Computed values

[GFN1-xTB (tight binding)] chlorargyrite (AgCl): volume = 21.7 Å^3/atom; vs experiment: volume 21.33 Å³/atom (diffraction)
[PBE+D3(BJ)] Al4Se3S (P3m1): hole effective mass (harmonic mean over directions) = 0.462 mₑ
[DFT (PBEsol)] ordered Sn₀.₅Ge₀.₂₅Si₀.₂₅O₂ (#65), under uniaxial strain of -2.4% in the [001] direction: lattice parameter along the a axis = 6.431 Å, b-axis length = 6.525 Å, unit-cell edge length c = 5.878 Å, D_calc = 6.276 g/cm3, average distance from each atom to its closest neighbor = 1.862 Å, min. Ge–1NN distance = 1.872 Å
[PET-OMat-S (machine-learned potential)] PtAg₃ (#221): incompressibility = 122 GPa
[RPBE] ordered Sr₀.₅Ca₀.₅CoO₂ (#139): calculated band gap E_g = 0.00 eV
[DFT (PBE)] ordered W₀.₃₇₅Mo₀.₆₂₅N (#8): electronic DOS in a window of about ±0.4 eV centered on the Fermi energy = 0.399 states/eV per atom
[DFT-LDA] ordered NiSe₀.₂₅Te₀.₇₅ (#99): formation energy per atom = -0.11 eV per atom
[DFT (PBEsol)] Ti4Ir7Co (C2/m), at 5 GPa: electronic DOS in a window of about ±0.4 eV centered on the Fermi energy = 1.204 states/eV per atom
[HSE06@PBE] WSnO₅ (#107): calculated E_g^dir = 4.193 eV
[SevenNet-l3i5 (machine-learned potential)] Ge-I: estimated Vickers hardness (empirical correlation) = 4.042 GPa, isotropic aggregate V_P = 4.350 km/s, polycrystalline shear wave velocity = 2.297 km/s, Debye temperature (elastic) = 265.9 K; vs experiment: Knoop hardness 800 kgf/mm² (diamond, 298 K), longitudinal speed of sound 5.32 km/s, transverse speed of sound 3.207 km/s (cubic, 0 K), Debye temperature 374 K (diamond, 300 K)
[HSE06 hybrid DFT] Sc₂MgGeO₆ (#14), under 15 GPa pressure: calculated band gap E_g = 6.59 eV
[DFT (PBE)] Ni4SnSi (P-6m2): electronic DOS in a window of about ±0.2 eV centered on the Fermi energy = 0.609 states/eV per atom
[optB88-vdW] ordered In₀.₅Ga₀.₅AlSe₃ (#146), -1.2% biaxial strain parallel to (0001): E_strain = 2.900 meV per atom, mean in-plane stress (negative in compression) = -1.728 GPa
[PET-OMAD-S (machine-learned potential)] Sc4Ga3AlN8 (Pm): volume = 12.4 Å^3/atom
[DFT (PBE)] GeSb2S4 (I-4m2), at 2 GPa: calculated band gap E_g = 0.00 eV
[DFT (PBEsol)] Cd2InAl3O8 (Cm), +4.5% biaxial strain in the (001) plane: volume = 11.9 Å^3/atom
[DFT (PBEsol)] PbCdCs₂Br₆ (#225), +2% biaxial strain parallel to (001): D_calc = 4.713 g/cm3, average distance from each atom to its closest neighbor = 3.025 Å, min. Br–1NN distance = 2.691 Å, longest Br–neighbour distance in the first coordination sphere = 2.983 Å, ε_⊥ (normal to the (001) plane) = -1.018 %
[DFT (PBE)] V₂WHfO₈ (#65), FM state: volume = 11.2 Å^3/atom
[PET-OMAD-S (machine-learned potential)] Sn₄C₃Ge (#115): incompressibility = 99 GPa
[DFT (PBEsol)] HfVRe (Imma): longest V–neighbour distance in the first coordination sphere = 2.583 Å
[DFT (PBEsol)] NbLi₂O₂ (#12): volume = 8.8 Å^3/atom
[DFT-LDA] CdSnSSe (#160): volume = 22.6 Å^3/atom
[DFT (PBEsol)] ScInAl2N4 (Imma), Imma order with 46% unlike pairs: D_calc = 5.550 g/cm3, average distance from each atom to its closest neighbor = 2.110 Å, lattice parameter along the a axis = 6.093 Å, b-axis length = 6.145 Å, unit-cell edge length c = 8.623 Å
[PET-MAD-S 1.6 (machine-learned potential)] Hf2CSi (Pmmn): formation energy per atom = -0.75 eV per atom
[PBE0] rhombohedral TiBaO₃, +1.5% biaxial strain parallel to (0001): calculated band gap E_g = 4.61 eV; vs experiment: unstrained TiBaO3 (tetragonal, P4mm): band gap 3.3 eV
[WC] VBiBr₆, two-dimensional crystal: net magnetization = 0.25 μB per atom
[DFT (PBE)] TiLi₂SiO₅ (#129), (001) in-plane biaxial strain of +1.5%, no out-of-plane cell relaxation: conduction-band effective mass = 2.32 mₑ
[DFT (PBE)] ZrBaTe₃ (#194): volume = 34.9 Å^3/atom
[DFT (PBE)] ordered InP₀.₅As₀.₅ (#31), under uniaxial strain of +1% in the [100] direction: longest In–neighbour distance in the first coordination sphere = 2.669 Å, average transverse strain = -0.297 %
[SevenNet-l3i5 (machine-learned potential)] CrTa₇N₈ (#164): Voigt–Reuss–Hill shear modulus = 139.4 GPa, isotropic Young's modulus in the Voigt–Reuss–Hill (VRH) scheme = 362.6 GPa, ν_VRH = 0.300, isotropic aggregate V_P = 5.945 km/s, polycrystalline shear wave velocity = 3.176 km/s, Debye temperature (elastic) = 478.7 K
[r2SCAN meta-GGA] α-Co, +1.6% biaxial strain parallel to (0001): net magnetization = 1.76 μB per atom; vs experiment: unstrained Co (P63/mmc): saturation moment per atom 1.715 μB (single crystal, Magnetic balance from -183 degC up)
[PET-OMat-S (machine-learned potential)] Cr₅Te₈ (#164), +2% biaxial strain parallel to (0001): volume = 25.7 Å^3/atom